| compound | symmetry | observed | method | result |
|---|---|---|---|---|
| tetragonal NaHF2 | I4/mcm | NaHF2 (R-3m): formation enthalpy -915.1 kJ/mol (298 K) | HSE06 | ΔH_f -2.29 eV/atom |
| GaTaO4 | Pnc2 | GaTaO4 (P2/c): band gap 4.61 eV (powder, diffuse reflectance) | HSE06 | calculated band gap 5.11 eV |
| hexagonal Tl3Zr2Br9 (thallium zirconium bromide) | P63/m | - | r2SCAN | optical dielectric constant calculated with r2SCAN 4.75 |
| chalcopyrite CuGaS2 | I-42d | - | r2SCAN | net magnetization 0.00 μB per atom |
| cubic EuIrP (europium iridium phosphide) | P213 | - | r2SCAN | elastic shear modulus 32 GPa; elastic modulus 87 GPa |
| trigonal Na2TeO3 | P-3 | - | HSE06 | calculated minimum direct energy gap 4.68 eV |
| monoclinic TlCu3S2 (thallium copper sulfide) | C2/m | - | HSE06 | calculated minimum direct energy gap 1.36 eV |
| monoclinic WCl6 (tungsten chloride) | Cm | WCl6 (hexagonal): density 3.52 g/cm³ (given as specific gravity) | r2SCAN+D4 | volumetric mass density 3.56 g cm⁻³; formation energy with respect to competing phases 124 meV atom⁻¹ |